Y6PSe3S2 (C2/m), neutral Se-on-S antisite, 36-atom cell; rev-vdW-DF2; electronic DOS in a window of about ±0.4 eV centered on the Fermi energy 0.384 states/eV per atom
orthorhombic Ti6Ru5Ir (Immm); DFT (r2SCAN); electronic DOS in a window of about ±0.4 eV centered on the Fermi energy 0.426 states/eV per atom
zircon LuVO4, Cd at the Lu position, 1/8 substitution; rev-vdW-DF2 (remark: doubtful: it includes the strain energy of another functional's geometry); substitution energy E_sub 9.0 eV
orthorhombic LaCoPdSb2 (Cmme); DFT (r2SCAN); unit-cell parameter a 6.438 Å; b 6.453 Å; cell length c 10.13 Å
rhombohedral BaNi2P2O8 (R-3), Ge at the P position, 1/8 substitution; DFT (r2SCAN) (remark: not the ground state); net spin magnetization integrated over the cell 15 μ_B; maximum site-projected spin moment 1.681 μ_B
orthorhombic ordered Al0.5Ga0.5B2 (Immm); DFT (LDA) (remark: doubtful: it includes the strain energy of another functional's geometry); enthalpy of mixing ΔH_mix from the P6/mmm end members AlB2 and GaB2 13.49 meV/atom
tetragonal TaZn8 (I4/mmm), (100) facet, 12.3-Å-thick slab; DFT (PBEsol); surface energy γ 1.0 J/m²
FeCoGaSi (F-43m), neutral Ga vacancy, 32-atom cell, from the pure elements; MACE-MPA-0 (machine-learned potential); E_f 1.1 eV
tetragonal Ca2Ag (I4/mcm), neutral vacancy on the Ag sublattice, 24-site supercell; DFT (r2SCAN); electronic DOS in a window of about ±0.4 eV centered on the Fermi energy 0.756 states/eV per atom
hexagonal La2AuZnSi2 (P-6m2), neutral vacancy on the La sublattice, 24-site supercell; hybrid DFT (HSE06); electronic DOS in a window of about ±0.4 eV centered on the Fermi energy 0.366 states/eV per atom
Tl2TaCl6 (P-3m1); DFT (r2SCAN); mass per unit volume 5.455 g/cm³; average nearest-neighbor distance 2.608 Å; unit-cell parameter a 6.969 Å; cell length c 5.809 Å; mean separation ⟨d⟩ between thallium and its 12 closest neighbors 3.519 Å
trigonal Na2MoCl6 (P-31m); DFT (r2SCAN); mass per unit volume 2.698 g/cm³; average nearest-neighbor distance 2.480 Å; unit-cell parameter a 6.567 Å; cell length c 5.843 Å; average Cl nearest-neighbor distance 2.393 Å
hexagonal ordered SrZnGe0.5Sn0.5 (P-6m2), (11-20) facet, 8.9-Å-thick slab; HSE12; calculated lowest direct band-gap energy E_dir 0.803 eV
rhombohedral ordered Ga0.875Al0.125P0.5As0.5 (R3m), neutral Al-on-As antisite defect (site 1 of 4), 48-site supercell; DFT (r2SCAN); mean outward NN displacement Δr around the defect 0.032 Å; maximum atomic displacement in the host lattice 0.087 Å
Ca2ZnGa4Al3 (P-4m2); r²SCAN+D3(BJ)-ATM; electronic DOS in a window of about ±0.4 eV centered on the Fermi energy 0.210 states/eV per atom
tetragonal Cu4NiAgAl6 (I4/mmm); DFT (r2SCAN); electronic DOS in a window of about ±0.4 eV centered on the Fermi energy 0.203 states/eV per atom
Ga3S4 (I41/amd), Cd substituting for Ga (4-fold site), 1 in 12; r²SCAN+D4; electronic DOS in a window of about ±0.4 eV centered on the Fermi energy 0.227 states/eV per atom
SnSeTe (Pnma), (110) surface, 7.8 Å film; HSEsol; calculated bandgap 0.0 eV
tetragonal ordered Hf0.5Ti1.5CN (P4mm), (110) facet, 6.5-Å-thick slab; DFT (PBEsol); work function Φ 3.4 eV
CsRbSn2O3 (R-3m), S substituting for O, 1 in 12; DFT (r2SCAN); unit-cell parameter a 6.239 Å; cell length c 16.31 Å; mean dopant-site bond length (CN = 2) 2.516 Å; relative change in volume per atom 5.038 %
monoclinic Rb2PtTe2 (C2/m), Li at the Pt position, 1/7 substitution; DFT (r2SCAN); unit-cell parameter a 9.145 Å; b 10.75 Å; cell length c 4.063 Å; mean dopant-site bond length (CN = 4) 2.842 Å; relative change in volume per atom 1.158 %
trigonal Fe2Ni7 (P-31m), Co at the Ni position (next to 6 Fe and 6 Ni), 1/21 substitution; HSEsol (remark: doubtful: the cells may be in different spin or electronic states, so their differences needn't come from the stated change); electronic DOS in a window of about ±0.4 eV centered on the Fermi energy 0.361 states/eV per atom; spin polarization near EF -46.17 %; net spin magnetization integrated over the cell 35.99 μ_B; maximum site-projected spin moment 3.270 μ_B
tetragonal SrAgZnSi2 (I-4m2); MACE-MPA-0 (machine-learned potential); lowest optical phonon frequency at Γ (imaginary shown as negative) 61.51 cm^-1
tetragonal Hf4TaN4 (I4/m), (001) facet, 6.8-Å-thick slab; hybrid DFT (HSE06); work function Φ 3.0 eV
ordered Hg0.75Zn0.25S, (010) film, thickness: approx. 8 Å, indexing: ordered cell; DFT (LDA); ionization potential (IP) 5.8 eV
tetragonal V2Al (I4/mmm), neutral vacancy on the vanadium sublattice, Al-rich limit, 27-atom supercell; hybrid DFT (HSE06) (remark: doubtful: it includes the strain energy of another functional's geometry); E_f 2.0 eV
triclinic KGeTe3 (P-1), (001) facet, 13.0-Å-thick slab; HSEsol+SOC (remark: doubtful: it includes the strain energy of another functional's geometry); surface energy γ 0.2 J/m²
orthorhombic Ca2Sb2O7 (Imma); TPSSh; calculated bandgap 3.2 eV; vs measured: optical gap = 4.5 eV (from a Tauc plot, at an unstated temperature, by diffuse reflectance, on a powder)
rhombohedral Ba2CaAu (R3m), Rb at the Ba position (12-fold site), dopant: Rb, 25%; hybrid DFT (HSE06); electronic DOS in a window of about ±0.4 eV centered on the Fermi energy 0.810 states/eV per atom
orthorhombic Zr2N2O (Immm), vanadium at the Zr position, (100) biaxial strain ε∥ = +3% (ordered-cell indexing), 25% V; PBEsol+U; net spin magnetization integrated over the cell 1 μ_B; maximum site-projected spin moment 1.012 μ_B
Pd8Al (I4/mmm); PBEsol+DMFT; largest long-lived d-shell local moment in the paramagnetic state 0.077 μ_B; largest instantaneous d-electron local moment 0.701 μ_B; mass enhancement factor 1.151
tetragonal YPd2Zn4 (P4_2/mnm); DFT (PBEsol); electronic DOS in a window of about ±0.4 eV centered on the Fermi energy 0.370 states/eV per atom